Simulation summary

Q: What does r²SCAN give for AlNaGe2O6 in R3?
A: The atomic volume is 9.5 Å³/atom.

Task: estimate the GGA-PBE result for Ga2SiSe in I-42d.
Answer: atomic volume 24.0 Å³/atom

In experiments on ZnCaF4 (I41/a), the volume is 13.00 Å³/atom (diffraction).
Task: estimate the HSE result for ZnCaF4 in I4_1/a.
Answer: atomic volume 13.0 Å³/atom

Task: estimate the r²SCAN result for LuBaF5 in I4/mcm.
Answer: atomic volume 13.8 Å³/atom

Q: What does r2SCAN+rVV10 give for AgCs2FrAt4 in Cm?
A: The atomic volume is 49.0 Å³/atom.

Q: What does r²SCAN give for CsTm(SO4)2 in P-3m1?
A: The atomic volume is 18.1 Å³/atom.

In experiments on Ba4Sb2O (I4/mmm), the volume is 33.55 Å³/atom (diffraction).
Task: estimate the GGA-PBE result for anti-Ruddlesden-Popper Ba4Sb2O.
Answer: atomic volume 36.8 Å³/atom

Q: What does r²SCAN give for KTl in R-3 (no spin)?
A: The atomic volume is 42.8 Å³/atom.

Task: estimate the r²SCAN result for Ga2PbBaS6 in P1.
Answer: atomic volume 25.4 Å³/atom

As measured, Cu4BaS3 (Cmcm) has a volume of 18.24 Å³/atom (diffraction).
Task: estimate the r²SCAN result for Cu4BaS3 in P4/mmm.
Answer: atomic volume 17.2 Å³/atom

Q: What does GGA-PBE give for Mo2WB3 in Cmcm?
A: The atomic volume is 10.4 Å³/atom.

Q: What does r2SCAN+U give for Nb2Mn2Ba4O11 in I4/mmm?
A: The atomic volume is 14.7 Å³/atom.

Task: estimate the r²SCAN result for MoTi8 in P-62m.
Answer: atomic volume 16.8 Å³/atom

Q: What does GGA-PBEsol give for FeCaO3 in Im-3?
A: The atomic volume is 10.2 Å³/atom.

Task: estimate the r²SCAN result for Ac2ZrS5 in Pbam.
Answer: atomic volume 24.5 Å³/atom

Task: estimate the r²SCAN result for MgLa2P2 in I4/mmm.
Answer: atomic volume 28.2 Å³/atom

Q: What does r2SCAN+U give for TcMnCl6 in P312?
A: The atomic volume is 26.1 Å³/atom.

Q: What does GGA-PBE give for LuCsO2 in P4/nmm?
A: The atomic volume is 21.7 Å³/atom.

Q: What does r²SCAN give for PtLaGe in P-6m2?
A: The atomic volume is 23.0 Å³/atom.

In the lab, Pd3EuB (Pm-3m) shows a volume of 14.78 Å³/atom (diffraction).
Q: What does r²SCAN give for Pd3EuB in Pm-3m?
A: The atomic volume is 16.3 Å³/atom.

Task: estimate the r2SCAN+rVV10 result for Be12NiLa in Fm-3c.
Answer: atomic volume 10.4 Å³/atom

Task: estimate the r²SCAN result for Fe5CuO8 in F-43m.
Answer: atomic volume 10.6 Å³/atom

Q: What does r²SCAN give for PbNa4O4 in P-1?
A: The atomic volume is 15.4 Å³/atom.

Task: estimate the r2SCAN+rVV10 result for Re2MoRbAs3 in P2_1/m.
Answer: atomic volume 23.9 Å³/atom

Q: What does HSE give for CaScO4N in Cmm2?
A: The atomic volume is 13.2 Å³/atom.

Experimentally, TlSm (Pm-3m) has a volume of 28.09 Å³/atom (diffraction).
Task: estimate the GGA-PBE result for TlSm in I4_1/amd.
Answer: atomic volume 29.2 Å³/atom

Task: estimate the r²SCAN result for OsSbAs in P2/m.
Answer: atomic volume 19.4 Å³/atom

Experiment gives LiRb2AsO4 (Cmc21) a volume of 16.88 Å³/atom (diffraction).
Q: What does r²SCAN give for LiRb2AsO4 in Cmc2_1?
A: The atomic volume is 16.7 Å³/atom.

Task: estimate the r²SCAN result for AuNaO2 in Pmmm.
Answer: atomic volume 13.3 Å³/atom

Q: What does r²SCAN give for Ti4CN3 in I4/mmm?
A: The atomic volume is 9.6 Å³/atom.

Task: estimate the r²SCAN result for Cu2CsF7 in P2/c.
Answer: atomic volume 14.1 Å³/atom

Q: What does r²SCAN give for Fe4Ba4O11 in C2/m?
A: The atomic volume is 14.0 Å³/atom.